Computed values

ordered InAs0.2Sb0.8 (space group R-3m), at 2 GPa by r2SCAN -> volumetric strain -3.135 %
C4H5IN2O (space group P-1), at 2 GPa by PBEsol+D3 -> hole effective mass (harmonic mean over directions) 2.453 m_e
Mg2AlVO6 (space group R3) by HSE06 -> calculated electronic band gap 3.57 eV
B7NP3As3 (space group R3m) by optB88-vdW (remark: doubtful: the gap is so narrow that the bands may be crossed or inverted) -> calculated smallest direct gap 0.086 eV
AgSb2PSe2 (space group I-4m2) by PET-OMat-S (machine-learned potential) (remark: doubtful: it relaxed to a cell whose proportions differ from the given one's by over 8%) -> c11 62.25 GPa, c12 72.23 GPa, c13 25.65 GPa, c33 22.77 GPa, c44 -2.74 GPa
gold bismuth oxide (AuBiO2) (space group P2_1/m) by MACE-MPA-0+D3(BJ) (machine-learned potential) -> mean atomic volume 17.4 A^3/atom
lead platinum oxide (PbPtO3) (space group Cmcm) by HSE06 -> ΔE_f -0.74 eV atom⁻¹
C2CuN2Se2 (space group C2/m), at 1 GPa by HSE06+D3(BJ) -> mean atomic volume 16.9 A^3/atom
fluorite-type purple gold, +1% uniaxial strain along [110] by r2SCAN -> density 7.673 g/cm3, average nearest-neighbour interatomic distance 2.600 angstrom, shortest Al–neighbor distance in the first coordination shell 2.600 angstrom, maximum first-shell bond length around aluminum 2.606 angstrom, mean lateral strain ε_lat -0.344 % [observed: unstrained AuAl2 (fcc, Fm-3m): density = 7.71 g/cm³ (X-ray density from lattice constant)]
Ge2SSeTe2 (space group P2) by PBEsol -> density 4.846 g/cm3, average nearest-neighbour interatomic distance 2.412 angstrom, cell parameter a 5.715 angstrom, unit-cell parameter b 6.127 angstrom, c 10.01 angstrom, lattice parameter β (conventional cell) 90.08 °
GaLiSTe (space group Cc) by WC -> calculated smallest direct gap 2.022 eV
TiNi3 (space group Pmmn) by PBEsol -> ΔE_f -0.46 eV atom⁻¹ [observed: TiNi3 (D024, P63/mmc): formation enthalpy = -140 kJ/mol]
K2MnCl4Br2 (space group I4/mmm) by MACE-MPA-0 (machine-learned potential) -> ΔE_f -1.47 eV atom⁻¹
zirconium tantalum molybdenum carbide (ZrTa2Mo2C5) (space group C2/m) by PET-OMat-S (machine-learned potential) -> mean atomic volume 11.3 A^3/atom
AgSbS16F6 (space group C2/c) by LDA -> hole effective mass (harmonic mean over directions) 2.425 m_e
InTe (indium(II) telluride) (space group Fm-3m), -1% uniaxial strain along [110] by LDA -> average DOS within approximately ±0.2 eV of the Fermi level 0.433 states/eV per atom, Fermi velocity averaged over the Fermi surface 10.69 10⁵ m/s, strain energy E_s 0.467 meV/atom, axial stress under uniaxial loading (tensile positive) -0.518 GPa
intermetallic CrCu3 (space group I4/mmm) by PET-OMat-S (machine-learned potential) -> Voigt–Reuss–Hill shear modulus 49.52 GPa, polycrystalline Young's modulus (Hill) 130.2 GPa, Voigt-Reuss-Hill Poisson ratio ν_VRH 0.314, aggregate compressional wave velocity V_P 4.786 km/s, aggregate shear-wave velocity V_S 2.490 km/s, Debye temperature from elastic constants 356.4 K
C11H17NSe3 (space group P1) by LDA -> effective mass of electrons 4.00 m_e
B20 iron monosilicide by PET-OMAD-S (machine-learned potential) -> Voigt–Reuss–Hill shear modulus 127.9 GPa, polycrystalline Young's modulus (Hill) 319.9 GPa, c11 367.7 GPa, c12 136.5 GPa, c44 136.8 GPa, Voigt-Reuss-Hill Poisson ratio ν_VRH 0.250 [observed: shear modulus = 116.5 GPa (ultrasonic interferometry with synchrotron X-rays), Young's modulus = 310 GPa, C11 = 316.7 GPa (single crystal, 300 K), C12 = 112.9 GPa (single crystal, 292.8 K, ultrasonic pulse-echo), C44 = 125.2 GPa (single crystal, 300 K)]
lead molybdenum fluoride (PbMoF6) (space group P312), +1.5% uniaxial strain along [0001] by r2SCAN -> maximum site-projected spin moment 1.715 μ_B, strain energy E_s 0.444 meV/atom, axial stress under uniaxial loading (tensile positive) 0.439 GPa
scandium nickel manganese germanide (Sc2Ni3MnGe4) (space group P-4m2) by MACE-MPA-0 (machine-learned potential) (remark: without LO-TO splitting) -> highest Γ-point phonon frequency 298 cm⁻¹
intermetallic NbAu2 (space group P6/mmm), -1.5% biaxial strain in the (11-20) plane by PET-MAD-S 1.6 (machine-learned potential) -> mean atomic volume 16.9 A^3/atom [observed: unstrained NbAu2 (P6/mmm): volume = 16.69 Å³/atom (diffraction)]
Zn4P6N12S (space group I-43m) by PBE0 -> calculated smallest direct gap 6.718 eV
NaBiS2 (sodium bismuth disulfide) (space group I4_1/amd) by LDA -> mean atomic volume 22.4 A^3/atom
intermetallic Ti3WAlCo (space group Amm2) by PBEsol -> average DOS within approximately ±0.4 eV of the Fermi level 0.828 states/eV per atom, spin polarisation of the electronic states near the Fermi level 3.85 %, maximum site-projected spin moment 0.630 μ_B
HfNiGa (space group P-62m), +2% uniaxial strain along [0001] by PBEsol -> mean atomic volume 15.0 A^3/atom
C2H6N10S2 (space group P-1), +1% biaxial strain in the (001) plane by HSE06+D3 -> calculated electronic band gap 3.43 eV
YZnSbO (space group P4/nmm) by MN15 -> calculated smallest direct gap 2.662 eV
Ca4N2HCl (space group R-3m) by r2SCAN+D3(BJ) -> calculated electronic band gap 2.55 eV
VRuCoGa (space group P4mm) by HSE06 -> average DOS within approximately ±0.2 eV of the Fermi level 0.342 states/eV per atom, spin polarisation of the electronic states near the Fermi level 83.33 %, Voigt–Reuss–Hill shear modulus 97.51 GPa, polycrystalline Young's modulus (Hill) 249.0 GPa, c11 308.8 GPa, c12 141.6 GPa
intermetallic Mg4In4Al (space group Cm) by PBEsol -> ΔE_f -0.05 eV atom⁻¹
intermetallic NiAu2 (space group I4/mmm) by TM -> average DOS within approximately ±0.4 eV of the Fermi level 1.151 states/eV per atom